| Compound | Symmetry | System | Functional | Remark | Result | lab value |
|---|---|---|---|---|---|---|
| InGaAlP3 | #156 | +2% biaxial strain in the (0001) plane | HSEsol | - | calculated energy gap 1.73 eV | - |
| MoReCo2P2 | #31 | - | PET-OMat-S (machine-learned potential) | - | bulk elastic modulus 252 GPa | - |
| wurtzite CdSe | #186 | - | SevenNet-l3i5 (machine-learned potential) | - | volume per atom 30.0 Å^3/atom | volume 28.05 Å³/atom (diffraction) |
| GeC | #187 | - | GGA-PBE | - | average Fermi velocity 9.883 10⁵ m/s; structural energy difference relative to the Cm form 837.9 meV atom⁻¹ | - |
| KLaZr2Se6 | #123 | - | WC | doubtful: it includes the strain energy of another functional's geometry | ΔH_f -1.43 eV atom⁻¹ | - |
| CrNbN2 | R-3m | at 5 GPa | SevenNet-l3i5 (machine-learned potential) | - | volume per atom 9.5 Å^3/atom | - |
| GeBi2Te4 | #160 | +3% biaxial strain in the (0001) plane | optB88-vdW | - | volume per atom 35.7 Å^3/atom | unstrained GeBi2Te4 (R-3m): volume 29.61 Å³/atom (diffraction) |
| InAl3N4 | #156 | - | DFT-LDA | - | calculated energy gap 1.39 eV | - |
| ZrGeSiO6 | P2 | - | GGA-PBEsol | - | volume per atom 18.3 Å^3/atom | - |
| PbCdSSe | P3m1 | +1% uniaxial strain along [11-20], other dimensions held | PET-MAD-S 1.6 (machine-learned potential) | - | elastic strain energy 0.657 meV atom⁻¹; uniaxial stress (tension positive) 0.856 GPa | - |
| CdZnSnO4 | Pmma | -0.8% biaxial strain in the (001) plane | GGA-PBE | - | elastic strain energy 1.047 meV atom⁻¹; mean in-plane stress σ_∥ (positive = tensile) -1.433 GPa | - |
| Zr3Hf3N8 | #166 | - | BLYP | - | calculated energy gap 0.85 eV | - |
| Al2AsSb | R3m | -4.5% uniaxial strain along [0001] | GGA-PBEsol | - | elastic strain energy 17.61 meV atom⁻¹; uniaxial stress (tension positive) -4.685 GPa | - |
| HfNbTi2O8 | #47 | -3.6% biaxial strain in the (001) plane | r²SCAN | - | calculated energy gap 0.00 eV | - |
| GeSnSe4 | - | 2D slab | PET-OMAD-S (machine-learned potential) | without LO-TO splitting | highest-frequency Γ mode without LO–TO splitting 271 cm^-1 | - |
| CrFeO3 | #155 | - | GGA-PBE | - | magnetization M 0.00 Bohr magnetons per atom | - |